[EAM (force field)] Ag (silver), +4.5% shear strain between [001] and [110]: E(ε) − E(0) = 6.156 meV atom⁻¹, shearing stress (τ) = 2.564 GPa
[PBE] C15 ZrV2 (Fd-3m): V/N = 16.6 Å^3/atom [measured: volume = 17.01 Å³/atom (diffraction)]
[PBEsol] D022 NbAl3 (I4/mmm): out-of-plane (c-axis) ρλ product = 65.02 10⁻¹⁶ Ω m²
[AM05] RhZn (Pm-3m): V/N = 13.1 Å^3/atom
[HSE06] Cu2CdGeTe4 (I-42m): computed Eg (direct) = 0.343 eV
[PBEsol] TaRuAl2 (I-4m2): lowest q = 0 optical phonon frequency ν_opt (minus sign if imaginary) = 123.9 1/cm
[PBEsol] LiBGeO4 (I-4), -0.8% biaxial strain in the (001) plane: E(ε) − E(0) = 0.684 meV atom⁻¹, half-trace of the in-plane stress tensor (compression negative) = -1.047 GPa
[PBEsol] HfZrTiN3 (I4mm) (remark: without LO-TO splitting): top zone-centre optical mode = 628 1/cm
[PBEsol] ScAu4 (I4/m) (remark: without LO-TO splitting): top zone-centre optical mode = 222 1/cm
[rev-vdW-DF2] TiMo (Pm-3m): electronic density of states near the Fermi level (within about 0.2 eV) = 1.713 states/eV per atom, mean Fermi speed = 4.204 10⁵ m/s
[PET-OMAD-S (machine-learned potential)] α-germanium telluride (R3m): GH = 27.53 GPa, isotropic Young's modulus in the Voigt–Reuss–Hill (VRH) scheme = 67.19 GPa, stiffness matrix element C11 = 88.26 GPa, stiffness matrix element C12 = 20.10 GPa, stiffness matrix element C13 = 27.52 GPa, stiffness matrix element C33 = 46.54 GPa [measured: shear modulus = 23.4 GPa (ultrasonic pulse-echo time of flight), Young's modulus = 58.5 GPa (rhombohedral, ceramic, 300 K, derived from ultrasonic sound velocities)]
[PBE] V2C (P-3m1): computed energy band gap = 0.00 eV [measured: VC0.5 (alloy, orthorhombic, Pbcn): band gap = 0 eV (a metal, no gap)]
[PBEsol] TaNbCN (P3m1), on the lattice of TaMoCN: electronic density of states near the Fermi level (within about 0.2 eV) = 0.472 states/eV per atom, mean Fermi speed = 4.406 10⁵ m/s, direction-averaged Drude plasma frequency = 5.320 eV, free-carrier plasma energy in the ab plane = 5.843 eV, c-axis unscreened plasma energy = 4.077 eV, mean ρ0 × λ over crystal directions = 8.938 10⁻¹⁶ Ω m²
[PET-OMat-S (machine-learned potential)] WMo2Pt (P4/mmm): lowest q = 0 optical phonon frequency ν_opt (minus sign if imaginary) = 111.8 1/cm
[PBE+D3(BJ)] 2H-SnS2 (P-3m1), -1.5% uniaxial strain along [1-100]: lattice constant a = 3.630 angstrom, volumetric mass density = 4.524 g/cm3, average nearest-neighbour interatomic distance = 2.564 angstrom, min. Sn–1NN distance = 2.564 angstrom, distance from tin to the furthest atom in its first coordination sphere = 2.584 angstrom [measured: unstrained SnS2 (CdI2 type, P-3m1): a = 3.639, c = 5.884 Å; unstrained SnS2 (berndtite, P-3m1): density = 4.5 g/cm³ (synthetic)]
[r²SCAN] HfNiSi (F-43m): average electron effective mass = 0.67 mₑ